{"compound": "TbAgS2", "space_group": "R-3m", "method": "PBEsol+U+SOC", "largest single-site spin moment (m_max) [μB]": 5.840, "maximum magnitude of the site-projected orbital moment [μB]": 1.455}
{"compound": "Na3NiO2", "space_group": "P42/mnm", "method": "r2SCAN meta-GGA", "largest single-site spin moment (m_max) [μB]": 0.858}
{"compound": "Na2RuBr6", "space_group": "R-3", "method": "r2SCAN+rVV10", "largest single-site spin moment (m_max) [μB]": 1.457}
{"compound": "MnPdSeS3", "space_group": "Cm", "system": "[010] axis strained uniaxially by +0.8%", "method": "M06-SX", "largest single-site spin moment (m_max) [μB]": 3.757}
{"compound": "CuMn2Se4", "space_group": "Fd-3m", "system": "up-up-down-down spin configuration", "method": "DFT (PBEsol)", "largest single-site spin moment (m_max) [μB]": 2.696, "energy relative to the ferromagnetically initialized state [meV per Mn atom]": 17.04, "electronic DOS in a window of about ±0.4 eV centered on the Fermi energy [states/eV per atom]": 0.640}
{"compound": "Na2CoS2", "space_group": "Ibam", "method": "PBEsol+SOC", "largest single-site spin moment (m_max) [μB]": 2.091, "maximum magnitude of the site-projected orbital moment [μB]": 0.172}
{"compound": "Pb2MnZnO2SeS", "space_group": "P3m1", "method": "DFT (PBEsol)", "largest single-site spin moment (m_max) [μB]": 4.226}
{"compound": "Na2MnTeO6", "space_group": "R3", "system": "antiferromagnetic order between adjacent (10-11) planes", "method": "M08-HX", "largest single-site spin moment (m_max) [μB]": 3.001}
{"compound": "RaMoF6", "space_group": "R-3m", "system": "-2% biaxial strain in the (11-20) plane", "method": "HSE06 hybrid DFT", "largest single-site spin moment (m_max) [μB]": 1.719}
{"compound": "Ta2VO6", "space_group": "P42/mnm", "system": "+2% biaxial strain in the (100) plane, other dimensions held", "method": "r2SCANh", "remark": "not the ground state", "largest single-site spin moment (m_max) [μB]": 2.560}
{"compound": "UPd2Si2", "space_group": "I4/mmm", "system": "+3.6% (001) biaxial strain", "method": "DFT-LDA", "remark": "doubtful: the result may have an error that comes from the set-up or the analysis", "largest single-site spin moment (m_max) [μB]": 1.841, "experimental value": "UPd2Si2 (I4/mmm): ordered moment = 2.2 μB (for U, give or take 0.1, at 5 K, by neutron diffraction, on a single crystal)"}
{"compound": "LiCrS2", "space_group": "C2/m", "method": "PBEsol+U", "largest single-site spin moment (m_max) [μB]": 2.806, "experimental value": "LiCrS2 (P-3m1): ordered moment = 2.26 μB (for Cr, powder neutron diffraction)"}
{"compound": "GdAgSe2", "space_group": "I41md", "system": "at 3 GPa", "method": "DFT (PBEsol)", "largest single-site spin moment (m_max) [μB]": 6.733}
{"compound": "MnMoAs2", "space_group": "Pmn21", "system": "+−+− spin arrangement", "method": "HSE06 hybrid DFT", "largest single-site spin moment (m_max) [μB]": 3.654}
{"compound": "GdCuF6", "space_group": "R-3m", "system": "at the lattice parameters of LaCuF6", "method": "DFT (PBEsol)", "largest single-site spin moment (m_max) [μB]": 6.810}
{"compound": "NiCr2SnO6", "space_group": "R3", "method": "SCAN0", "largest single-site spin moment (m_max) [μB]": 2.917}
{"compound": "double perovskite Sr2CuTeO6", "method": "r2SCAN+rVV10", "largest single-site spin moment (m_max) [μB]": 0.678, "experimental value": "ordered moment = 0.69 μB (for Cu, at 1.5 K, by neutron diffraction)"}
{"compound": "NaHoO2", "space_group": "R-3m", "method": "PBEsol+U", "largest single-site spin moment (m_max) [μB]": 3.938}
{"compound": "Ba2UCoO6", "space_group": "Fm-3m", "method": "PBEsol+U", "largest single-site spin moment (m_max) [μB]": 2.421}
{"compound": "NiTaF6", "space_group": "C2/m", "system": "at the lattice parameters of PdTaF6", "method": "rev-vdW-DF2", "largest single-site spin moment (m_max) [μB]": 1.018}
{"compound": "CuS2C2O6F6", "space_group": "P-1", "system": "[010] axis strained uniaxially by -1%", "method": "r2SCAN+D3(BJ)", "largest single-site spin moment (m_max) [μB]": 0.743, "strain energy per atom [meV per atom]": 0.359, "uniaxial stress (tension positive) [GPa]": -0.353}
{"compound": "La4Ni3PtO10", "space_group": "P-1", "system": "-1% biaxial strain in the (001) plane", "method": "HSE06 hybrid DFT", "largest single-site spin moment (m_max) [μB]": 1.718, "strain energy per atom [meV per atom]": 2.100, "mean biaxial stress (tension positive) [GPa]": -2.383}
{"compound": "NaLi2MoO4", "space_group": "I-4", "method": "r2SCAN meta-GGA", "largest single-site spin moment (m_max) [μB]": 0.708, "median photon energy of the optical transitions [eV]": 7.462, "total energy with respect to the I-42m-ordered phase [meV per atom]": 26.12}
{"compound": "CmCl3", "space_group": "P63/m", "method": "mTASK", "largest single-site spin moment (m_max) [μB]": 7.506}
{"compound": "Li2CoCrO4", "space_group": "C2/m", "system": "+1.5% uniaxial deformation along [001], cell otherwise fixed", "method": "WC", "largest single-site spin moment (m_max) [μB]": 2.490}
{"compound": "PbMn2F6", "space_group": "P-31m", "system": "ferromagnetic", "method": "SCAN+rVV10", "largest single-site spin moment (m_max) [μB]": 4.596}
{"compound": "HfV2SnS8", "space_group": "P2/m", "system": "on the lattice of TiV2SnS8", "method": "HISS", "largest single-site spin moment (m_max) [μB]": 1.698}
{"compound": "Ca2OsBiO6", "space_group": "R-3", "method": "LMBJ", "largest single-site spin moment (m_max) [μB]": 2.443}
{"compound": "Tl2MnF4", "space_group": "I4/mmm", "system": "on the lattice of Cs2MnF4", "method": "r2SCAN0", "largest single-site spin moment (m_max) [μB]": 4.666}
{"compound": "Na2CdMnCl6", "space_group": "R3", "method": "PBEsol+SOC", "largest single-site spin moment (m_max) [μB]": 4.398, "maximum magnitude of the site-projected orbital moment [μB]": 0.003}
{"compound": "SmSF", "space_group": "P4/nmm", "method": "HSE06 hybrid DFT", "largest single-site spin moment (m_max) [μB]": 4.924}
{"compound": "MnIn2SnO6", "space_group": "R3", "system": "-1.5% (10-10) biaxial strain", "method": "HSE06 hybrid DFT", "largest single-site spin moment (m_max) [μB]": 4.576}